At the AM05 level, In3As2Sb (#8) (Cm order with 50% unlike pairs) (remark: doubtful: it includes the strain energy of another functional's geometry) shows an enthalpy of formation of -0.15 eV per atom.
According to r2SCAN+D3(BJ), RbCa2AsSe (#119) has a cell volume per atom of 40.1 A^3/atom.
At the rev-vdW-DF2 level, W2O5 (Cmmm) shows an electronic density of states near the Fermi level (within about 0.4 eV) of 0.265 states/eV per atom.
At the DFT-PBEsol level, ScGaAs2 (#156) shows a cell volume per atom of 25.2 A^3/atom.
According to MS2, ordered LiTa0.5Nb0.5O3 (#107) (+0.75% biaxial strain in the (001) plane) has a cell volume per atom of 12.7 A^3/atom.
At the SCAN level, SiTeH2 (#123) shows a cell volume per atom of 15.4 A^3/atom.
At the DFT-PBE level, Na2ReMoO6 (#148) (+3.6% shear strain between [1-100] and [0001]) shows an electronic density of states near the Fermi level (within about 0.2 eV) of 0.280 states/eV per atom, an energy difference ΔE with respect to the unstrained lattice of 4.811 meV/atom and a tangential stress of 3.833 GPa.
According to DFT-r2SCAN, monoclinic HfO2 (P21/c) (-0.75% biaxial strain in the (001) plane) has a cell parameter a of 5.055 Å, a lattice constant b of 5.120 Å, a c of 5.305 Å, a density of 10.32 g/cc, an average nearest-neighbor distance of 2.054 Å and a smallest first-neighbour distance of oxygen of 2.020 Å. Experimentally, HfO2 (P21/c) has a = 5.116, b = 5.172, c = 5.295 Å (on the paper's own axes). Experimentally, unstrained HfO2 (monoclinic, P21/c) has a density of 10050 kg/m³.
At the DFT-r2SCAN level, ZnCdGaSc3O8 (#160) shows an enthalpy of formation of -2.82 eV per atom.
According to DFT-PBEsol, CsBSe3 (#14) has a smallest first-neighbour distance of cesium of 3.597 Å and a first-shell Cs bond distance (max.) of 3.946 Å.
According to MACE-MPA-0 (machine-learned potential), ScMn4Al8 (#139) (+1% uniaxial strain along [100]) has an energy difference ΔE with respect to the unstrained lattice of 1.028 meV/atom and a uniaxial stress (tension positive) of 2.231 GPa.
According to PET-OMat-S (machine-learned potential), ZrNbCN (P4/mmm) (+3.6% biaxial strain in the (001) plane, other dimensions held) has a lowest ω_opt(Γ) (< 0 if imaginary) of 175.5 cm-1.